{"compound": "Rh", "space_group": "Fm-3m", "experimental value": "volume = 13.75 Å³/atom (diffraction)", "method": "PBEsol", "volume [Å^3/atom]": 13.5}
{"compound": "AlIn5As6", "space_group": "Cm", "method": "PET-OMAD-S (machine-learned potential)", "volume [Å^3/atom]": 27.3}
{"compound": "ordered Cs0.5Rb0.5F", "space_group": "P4/mmm", "method": "PBE", "volume [Å^3/atom]": 26.4}
{"compound": "Fe5CoNi4", "space_group": "P2/m", "method": "PBEsol", "volume [Å^3/atom]": 10.7}
{"compound": "tetragonal strontium hafnate", "method": "SevenNet-0 (machine-learned potential)", "volume [Å^3/atom]": 13.9}
{"compound": "ordered NiAl1.5In1.5", "space_group": "P2/m", "method": "vdW-DF-cx", "volume [Å^3/atom]": 17.7}
{"compound": "ordered CdSe0.5Te0.125S0.375", "space_group": "R3m", "method": "PET-OMAD-S (machine-learned potential)", "volume [Å^3/atom]": 27.5}
{"compound": "Cs2AgGaF6", "space_group": "Fm-3m", "method": "PBE", "volume [Å^3/atom]": 18.1}